Simulation summary

| Compound | Space group | Case | Method | Remark | Result | lab value |
|---|---|---|---|---|---|---|
| Ca4S3Se | P4/mmm | at 0.5 GPa | r²SCAN+D4 | without LO-TO splitting | highest zone-center phonon frequency 290 cm⁻¹ | - |
| GaZnBa | P6₃/mmc, no. 194 | keeping the SrZnGa lattice | MS2 | - | density of states within about 0.2 eV of the Fermi level 1.115 states/eV per atom | - |
| AlGa₃In₂Sb₆ | P3m1, no. 156 | - | GGA-PBEsol | - | shear modulus (Hill average) 24.36 GPa; Young's modulus (Hill average) 62.22 GPa; elastic constant C11 81.51 GPa; elastic constant C12 33.61 GPa; elastic constant C13 22.84 GPa; elastic constant C33 97.33 GPa | - |
| CrB-type SrSi | Cmcm | - | MACE-MPA-0 (machine-learned potential) | - | volume 27.4 Å³ per atom | volume = 27.64 Å³/atom (diffraction) |
| CaS3 | Aea2 | - | vdW-DF3-opt2 | - | theoretical band gap 0.71 eV | - |
| AuRb₂Cs₂I₂Br | Cmmm, no. 65 | - | GGA-PBEsol | - | formation energy -1.31 eV per atom | - |
| CrPd2 | Fmmm | - | HSE | - | theoretical band gap 0.00 eV | - |
| PtTaSe₃Te | Cm, no. 8 | -3.6% (100) biaxial strain | SCAN+rVV10 | - | energy relative to the unstrained cell 26.76 meV/atom; mean in-plane stress, positive in tension -5.103 GPa | - |
| MgCd7SSe7 | P3m1 | - | GGA-PBEsol | - | formation energy -0.66 eV per atom | - |
| InLiTe₂ | P3̄m1, no. 164 | pressure: 4 GPa | revTPSS | - | volume 24.4 Å³ per atom | - |
| Al₄InSb₂P₃ | Cm, no. 8 | - | GGA-PBEsol | - | volume 24.5 Å³ per atom | - |
| Zn₃Hg₃Cd₂Se₈ | P3m1, no. 156 | keeping the Cd₂Hg₃Zn₃S₈ lattice | r²SCAN | - | theoretical smallest direct gap 0.454 eV | - |